Computed values

PBEsol predicts that rhombohedral LaGaO3 [R-3c] (at 3 GPa) has a cell volume per atom of 11.5 Å³/atom. In the lab, LaGaO3 (R-3c) at ambient pressure shows a volume of 11.91 Å³/atom (diffraction).
PBEsol predicts that Cs3RhF6 [C2/m] (+2% uniaxial strain along [010]) has a cell volume per atom of 21.0 Å³/atom.
LDA predicts that RuO$_4$ [C2/c, #15] (+2% (001) biaxial strain) has a hole effective mass (harmonic mean over directions) of 1.995 m₀, a strain energy E$_s$ of 1.533 meV atom⁻¹ and an avg. in-plane stress (+ = tension) of 0.852 GPa.
PBEsol+DMFT gives ScNiCuAl [P-3m1, #164] a largest long-lived d-shell local moment in the paramagnetic state of 0.034 μB, a largest equal-time local magnetic moment of any d shell of 0.986 μB and a quasiparticle mass enhancement factor m*/m$_b$ of 1.065.
HISS predicts that A15 V$_3$Co (+2% (110) biaxial strain) has a cell volume per atom of 12.2 Å³/atom.
PET-OMat-S (machine-learned potential) predicts that Ti$_2$GaN MAX phase has a cell volume per atom of 13.2 Å³/atom.
BLYP gives Mo$_2$Co [I4/mcm, #140] (-0.75% strain applied along the [110] axis) a computed energy gap of 0.00 eV.
PET-OMAD-S (machine-learned potential) predicts that Zr$_2$PdAuGa$_2$ [P-3m1, #164] (P-3m1 atomic arrangement with 38% mixed pairs) has a configurational energy relative to the ordered P-3m1 structure containing 25% unlike pairs of 1.258 meV atom⁻¹.
TM gives Pb2AgCuS2F2 [P-4m2] a computed energy gap of 1.22 eV.
PBEsol predicts that AgNi$_2$IO$_6$ [R3, #146] (remark: not the ground state) has an elastic stiffness constant C$_{44}$ of 19.69 GPa, a largest local spin magnetic moment μ$_{spin}$ of 1.544 μB, a Poisson's ratio (Hill) of 0.394, a longitudinal wave speed c$_L$ in a polycrystal of 5.278 km/s, a polycrystalline shear wave velocity of 2.211 km/s and an elastic-constant Debye temperature T$_D$ of 331.2 K.
PBEsol+D3 gives RbNa$_2$Ag$_3$P$_2$ [R-3m, #166] (remark: doubtful) an average electron effective mass of 0.26 m₀.
HSE06@PBE gives RbYO2 [R-3m] (+2.25% shear strain between [11-20] and [1-100]) a computed energy gap of 5.27 eV.
MACE-MPA-0 (machine-learned potential) predicts that HgAlN$_3$O$_6$ [R3, #146] has a formation energy from the elements of -0.64 eV atom⁻¹.
WC predicts that Au$_2$GaSe$_3$ [Cc, #9] has an electronic density of states near the Fermi level (within about 0.4 eV) of 0.403 states/eV per atom.
LDA gives CdMnSe$_2$ [Cm, #8] (-1.6% (001) biaxial strain) a magnetization M of 0.00 μB/atom.
B3LYP gives CdHg3MgSe5 [Imm2] (at 3 GPa) a computed energy gap of 1.07 eV.
r2SCAN predicts that CoPt6Sn [P4/mmm] has a magnetization M of 0.47 μB/atom.
PBEsol gives chalcopyrite ZnSnP2 [I-42d] (-1% biaxial strain in the (001) plane) a cell volume per atom of 22.1 Å³/atom.
r2SCAN gives LaCo$_2$B$_2$ [I4/mmm, #139] (using the LaTi$_2$B$_2$ cell parameters) an electronic density of states near the Fermi level (within about 0.2 eV) of 0.883 states/eV per atom.
PET-OMat-S (machine-learned potential) gives BaLaRu$_2$O$_6$ [P4/mmm, #123] (remark: without LO-TO splitting) a highest phonon wavenumber at q = 0 (without LO–TO splitting) of 612 cm^-1.
SCAN+rVV10 gives TiPt$_3$Se$_6$Te$_2$ [P3m1, #156] a formation energy from the elements of -0.67 eV atom⁻¹.
PBEsol predicts that Zn$_3$HfSnO$_7$ [I4mm, #107] has a formation energy from the elements of -1.53 eV atom⁻¹.
PBEsol+DMFT predicts that Mo$_2$TaV$_3$C$_4$ [P-3m1, #164] has a computed energy gap of 0.00 eV.
HSE06 predicts that In$_2$C$_3$N$_6$ [C2/m, #12] has a D$_{calc}$ of 4.522 g cm⁻³, an average nearest-neighbor distance of 1.385 Å, a unit-cell edge length a of 13.49 Å, a unit-cell edge length b of 3.659 Å, a unit-cell parameter c of 5.205 Å and a conventional unit-cell parameter β of 88.98 °.